Within TPSS, ScPb2NbO6 (space group Amm2) is found to have a cell volume per atom of 14.1 Å³/atom.
Within PBE, Ca2NI (space group R-3m, rhombohedral) is found to have a cell volume per atom of 23.2 Å³/atom.
CaGeCl4 (space group P4/nmm, tetragonal) was studied in optB88-vdW, where its cell volume per atom equals 24.5 Å³/atom.
Within PBE, In2Ga2SeTe3 (space group Fmm2, orthorhombic) (under biaxial strain of -1.2% in the (001) plane) is found to have a cell volume per atom of 29.8 Å³/atom.
Within Stillinger-Weber (force field), CdHgS2 (space group Ima2) is found to have a cell volume per atom of 25.0 Å³/atom.
Within PBE+D3(BJ), Sn2W2S7Se (space group P3m1) is found to have a cell volume per atom of 19.8 Å³/atom.
When CdO (Fm-3m) is measured, the volume is 12.95 Å³/atom (diffraction). Within MACE-MPA-0 (machine-learned potential), B1 CdO is found to have a cell volume per atom of 13.6 Å³/atom.
Experiment gives VPt3 (Pm-3m) a volume of 14.59 Å³/atom (diffraction). Within PBE, Cu3Au-type VPt3 is found to have a cell volume per atom of 15.1 Å³/atom.